* H-terminated Si(111) except at the reaction site, reaction SiH3Cl(g) → SiH2Cl* + H* (dissociative adsorption) at two neighbouring top atoms (bare Si and bare Si), periodic surface cell, 1.15 nm²: r2SCAN+rVV10 (remark: not checked against measurements) reactant adsorption energy (negative if bound) -0.27 eV, product energy referenced to the separated reactants -2.53 eV
* gaseous WCl5(NHMe2)⁻, triplet, anion of: pentachloro(dimethylamine)tungsten: ωB97X-D3(BJ) shortest central atom–ligand distance d(W–Cl) 2.316 angstrom, longest centre–ligand distance r_max(W–Cl) 2.399 angstrom, W–N distance 2.293 angstrom, smallest angle subtended at tungsten by two bonded chlorine atoms 87 deg, largest ∠Cl–W–Cl 175 deg, smallest Cl–W–N valence angle 79 deg
* 4H-SiC, Ni_Si, 4H polytype, charge +1, spin 1/2, on the hexagonal site of Si, about Cs symmetry, nucleus: C with 4 Si at 1.88 to 1.89 Å, 4.75 Å from the atom with the most spin: PBEsol on HSE06 geometries A_iso(¹³C) 7.55 MHz, ¹³C anisotropic hyperfine parameter b (A∥ = a + 2b) 2.41 MHz, Voronoi spin population of the atom 0.022 electrons
* loss of one H atom from adsorbed CH₂C(CH₂)CH₂O to the Ru(101̄5) surface, leaving CH₂C(CH)CH₂O* and H*: RPBE//rev-vdW-DF2 (remark: not checked against measurements) ΔEr (each adsorbed species calculated separately) 0.31 eV
* amorphous Al₂O₃ with an orthorhombic Hf₀.₅Zr₀.₅O₂(100) overlayer, Hf atom (bonded to 7 O at 2.02 to 2.28 Å; 6.4 Å into the orthorhombic Hf0.5Zr0.5O2 from the interface) in a stack: PBEsol ΔSCF on HSE06 geometries (remark: atoms' shifts narrowly missed their lab check; one small model of the interface; the alloy is an ordered stand-in; the frozen core made Hf's shifts 21% too large in test molecules) Hf 4f core-level shift (CLS) from the average BE inside the orthorhombic Hf₀.₅Zr₀.₅O₂ layer -0.05 eV, initial-state part of the Hf 4f shift (relative to the mean line inside the orthorhombic Hf0.5Zr0.5O2) -0.05 eV, final-state (screening) part of the Hf 4f shift (relative to the mean line inside the orthorhombic Hf0.5Zr0.5O2) 0.00 eV
* orthorhombic PdSi (No. 62), Pd_Si: r2SCAN + defect scattering theory (remark: not checked against measurements) direction-averaged residual resistivity per atomic percent in the dilute limit 15.2 μΩ cm per at.%, a-axis residual resistivity per atomic percent in the dilute limit 10.1 μΩ cm per at.%, residual resistivity increase per at.% of defects along [010], dilute limit 16.6 μΩ cm per at.%, out-of-plane (c-axis) residual resistivity per at.%, dilute limit 19.0 μΩ cm per at.%
* a-HfO₂/a-InGa₃Zn₂O₈ stack, O atom (bonded to 1 Ga at 1.75 Å, 1 Zn at 2.00 Å and 1 In at 2.08 Å; 3.0 Å from the defect's centre; 1.8 Å into the amorphous InGa3Zn2O8 from the interface) at an O vacancy with added F (charge +1; 0.8 Å into the amorphous InGa3Zn2O8 from the interface) in a stack: r2SCAN ΔSCF on HSE06 geometries (remark: atoms' shifts narrowly missed their lab check; one small model of the interface; includes a wider rearrangement of the stack) O 1s binding energy shift relative to the average inside the defect-free amorphous InGa₃Zn₂O₈ -0.07 eV
* Pt2Si (I4/mmm): rev-vdW-DF2 mean atomic volume 16 Å³ per atom; vs lab value: volume 15.49 Å³/atom (diffraction)
* β-Si₃N₄ (No. 176), Oᵢ-Oᵢ complex, charge 0, on the N site with 3 Si at 1.73 to 1.74 Å, atom: N with 1 N at 1.25 Å and 1 Si at 1.72 Å, part of the defect: r2SCAN ΔSCF (remark: such values missed their lab check) N 1s BE shift due to initial-state effects, relative to the pristine bulk value averaged over N sites 2.07 eV
* second transition state in the aqueous cleavage of the Si-O bond of Si(OH)3-OSO2OH (a cluster model of SiO2 in sulfuric acid) by acid hydrolysis with H3O⁺, 3 further explicit waters, etchant at 1 mol/L, associative path; at this point: Si-O breaks and H transfer: ωB97M-V/SMD//B3LYP-D4 Si-O WBO (bond to leaving group) 0.40, IAO atomic charge at the Si centre 1.90 e, partial charge on the leaving oxygen from intrinsic atomic orbital analysis -0.94 e
* a-InGaZnO₄ cooled at a rate of 270 × 10¹² K/s, O atom (bonded to 1 In and 2 Ga; 3.01 Å from the defect) at an O vacancy holding one H (charge -1; as H on metal; the missing O was bonded to 1 In, 1 Ga and 2 Zn; nearest metals Ga at 1.9 Å, Zn at 2.4 Å, Zn at 2.5 Å, In at 2.9 Å and Ga at 3.4 Å): HSE06 on r2SCAN geometries (remark: such values missed their lab check; a learned potential made the glass; it may ionize in a larger cell; metals trap two of the electrons, and in HSE06 such forms are almost never as stable as charge +1) ¹⁷O C_Q 5.26 MHz
* amorphous SiO₂ after drying, with 1.4 free OH/nm² and exposed, strained Si centers, surface Si atom (bonded to 3 O, and to C of the adsorbate; 1.4 Å below the adsorbate-free surface's top heavy atom) beside reacted InMe3 (split into C2H6In (on O) and CH3 (on Si)), at a coverage of 0.69/nm²: r2SCAN on r2SCAN+rVV10 geometries (remark: one small patch, and a learned potential made the glass; the surface is metastable, as it has a lower form; other products may be lower) Bader effective charge of silicon in the ground state 3.13 e, Bader charge on Si in the core-hole state, including the charge of the hole 3.04 e
* the gas-phase dissociative electron attachment e⁻ + SiI(OMe) → SiI + OCH3⁻: B2GP-PLYP-D3(BJ)//ωB97X-D3(BJ) (remark: not checked against measurements) thermochemical threshold at 0 K 3.16 eV
* one Cr atom on free-standing monolayer 1T-TiS2 with two S vacancies, one in each face and as close as they can be: RPBE on r2SCAN+rVV10 geometries (remark: not checked against measurements; the empty opening is metastable; assumes that the spin changes freely; a lower state that displaces an atom of the sheet isn't counted; a site away from the opening is lower) permeation barrier across the sheet, referenced to the lowest-energy site 1.26 eV
* P in place of one Si atom in the top plane of the Co/Si-terminated CoSi2(110) surface: BEEF-vdW on rescaled rev-vdW-DF2 geometries (remark: the same calculation in rev-vdW-DF2 missed its lab check on pure metals) substitution energy of P for Si (P referenced to gas-phase PH₃ minus 3/2 H₂, Si to solid Si) -0.57 eV, impurity segregation energy, E(this site) − E(same site type 3.8 Å deep) -0.53 eV
* Ni(CH3C(O)CC(CH3)O)(acac) adsorbed on Al/Ni-terminated NiAl(110), acac: acetylacetonate: RPBE//rev-vdW-DF2 (remark: the same calculation in rev-vdW-DF2 missed its lab check) formation energy relative to Ni(s), CH₄(g), H₂O(g) and H₂(g) 12.85 eV
* gas-phase dissociative electron attachment e⁻ + SiF4(py) → SiF3(py)⁻ (as loosely held pieces) + F, py: pyridine: B2GP-PLYP-D3(BJ)//ωB97X-D3(BJ) (remark: not checked against measurements) thermochemical threshold at 0 K 4.58 eV
* splitting of the silicon model compound Si(SiH₃)₂(OH)-SiH₃ at the Si-Si bond by HF in water, 3 additional explicit H₂O, etchant at 1 mol L⁻¹, associative reaction path: B3LYP-D4/C-PCM (remark: this method missed its lab check) free-energy increase ΔG at 25 °C between the two states identified by ωB97M-V as setting the barrier 108.8 kJ mol⁻¹
* antipolar orthorhombic (Pbca) HfO2 with La on 3.12% of the cation sites and F on 1.56% of the anion sites, stress-free, one quasi-random Hf31LaO63F cell: DFT (PBEsol) (remark: not checked against measurements) relative energy with respect to the ferroelectric Pca2_1 phase -15.8 meV per formula unit
* the gas-phase dissociation BMe2(OAc) → BMe(OAc) + CH3: CCSD(T)//ωB97X-D3(BJ) (remark: not checked against measurements) ΔE_diss(0 K) 3.50 eV
* orthorhombic LaNiSn₂ (No. 63), geometry optimized at the r²SCAN level, axis convention a < c < b: r2SCAN + spin-orbit coupling ρλ along the a axis at constant λ 16.7 ×10⁻¹⁶ Ω m², resistivity–mean free path product for transport along b, constant-λ approximation 24.6 ×10⁻¹⁶ Ω m², (ρ₀λ)_c, constant mean free path 15.7 ×10⁻¹⁶ Ω m², resistivity times electron mean free path (same λ for all states, from the directional mean of the conductivity) 18.3 ×10⁻¹⁶ Ω m²
* tetragonal MoSi₂ (No. 139), C11b-type, stress-relaxed (110)[11̄1] shear, constant hydrostatic P = 8 GPa, stress and strain referenced to the unsheared crystal at P: r2SCAN meta-GGA enthalpy of deformation (1.4% strain in shear) 1.7 meV per atom, enthalpy of deformation (3.5% strain in shear) 10.3 meV per atom, enthalpy of deformation (7% strain in shear) 40.9 meV per atom, enthalpy of deformation (10.5% strain in shear) 90.3 meV per atom, enthalpy of deformation (14% strain in shear) 156.3 meV per atom, enthalpy of deformation (17.5% strain in shear) 235.8 meV per atom
* the second intermediate in the aqueous cleavage of the Si-Si bond of Si(OH)F2-SiH3 (a cluster model of silicon) by HF, 3 further explicit waters, etchant at 1 mol/L, associative path; at this point: with the bond broken and a new group on the center: B3LYP-D4/C-PCM internuclear distance of the scissile Si–Si bond to the leaving group 4.110 angstrom
* adatom of H on the S face on free-standing monolayer MoSSe (Janus 2H): HSE06 hybrid DFT (remark: a charge is only barely stable; such values missed their lab check) (−1/0) CTL above the VBM 2.10 eV, (−1/0) CTL below the CBM 0.01 eV, Fermi-level position of the 0/-1 charge-state transition, with the vacuum level as zero -3.97 eV
* pristine W(110), reaction [C5H4N]* + Ru(EtCp)2 → EtCp* + [C5H4N]Ru(EtCp)* (Ru(EtCp)2 = bis(ethylcyclopentadienyl)ruthenium) at a full inhibitor layer of pyridine (bound by pyridine → C5H4N* + ½ H2; 4.7 per nm²), less one molecule per cell,, cell footprint 1.48 nm², gas pressure set to 10 Pa: transition-state theory on rev-vdW-DF2//r2SCAN+rVV10 (remark: not checked against measurements; from a constrained structure, not a true saddle; with estimated vibrations) base-10 logarithm of the unimolecular rate constant from the adsorbed state in s⁻¹ at 250 °C -20.1
* CH₂CHCCH* ⟶ CH₂CHCC* + H* at the Si-terminated (011) facet of PtSi (lattice constants b < a < c): rev-vdW-DF2 (remark: this method missed its lab check) activation barrier relative to the adsorbed reactant 2.01 eV, transition-state level on the energy profile, with the gas-phase reactant as zero -0.86 eV
* SnF₄ on the bare copper (111) surface, adsorbed as the whole molecule, 1.14 per square nanometre: r2SCAN+rVV10 (remark: partly dissociated, with a bond stretched by over 18%) shortest F(adsorbate)-Cu(surface) bond length 2.01 angstrom, largest change in Sn-F bond length on adsorption 0.340 angstrom
* clean TiC (100) facet, reaction BuSH → C4H9S* + H* (by C-H scission; BuSH = butanethiol), simulation cell cross-section 1.21 nm²: rev-vdW-DF2//r2SCAN+rVV10 (remark: r2SCAN+rVV10 missed its lab check on barriers) reaction barrier from the adsorbed state 1.18 eV, transition-state level, with the zero of energy at the separated reactants 0.23 eV
* regular In-O bonding site near the all-amorphous interface of Al₂O₃ on InGaZn₄O₇, 2.0 Å into the amorphous InGaZn4O7 from interface 2, total charge 0, reaction: In-O + H2O → In-OH + H-O: r2SCAN meta-GGA (remark: one path at one site in one model; not checked against measurements) initial-state energy relative to the isolated neutral site and gas-phase H₂O 0.14 eV, formation energy of the final state from the neutral site and gas-phase H₂O 0.31 eV
* Fe_W with an adjacent S vacancy in freestanding single-layer 2H-WS₂: HSE06 hybrid DFT (remark: may be a broken-symmetry spin state; such sites, shapes and spins missed their lab check) net spin magnetic moment (q = +1) 1 μB, net spin magnetic moment (q = 0) 2 μB
* layered hexagonal (held flat) GaN with Sc on 33.3% of the cation sites, stress-free, one quasi-random Ga32Sc16N48 cell: HSE06 on r2SCAN+rVV10 geometries (remark: not checked against measurements) ΔE vs. wurtzite (B4) 209.0 meV per formula unit
* otherwise clean (2×1)-Si(001) with a lone Ge atom right below the active site, reaction SiH2Cl* → SiH2* + Cl* (decomposition of an adsorbed fragment; the group's Cl moves to a surface Si atom that is three or more bonds from its site, and its Si atom bonds to a surface Si atom that is two bonds from its site) at the two atoms of one dimer (Si-SiH2Cl and Si-Cl), periodic surface cell, 2.36 nm²: transition-state theory on rev-vdW-DF2//r2SCAN+rVV10 (remark: r2SCAN+rVV10 missed its lab check on barriers; a state with two lone dangling bonds may have a lower, spin-polarized form) log10(k/s⁻¹) at 400 °C 7.9, log10(k/s⁻¹) at 600 °C 8.8, log10(k/s⁻¹) at 800 °C 9.4, log10(k/s⁻¹) at 1000 °C 9.7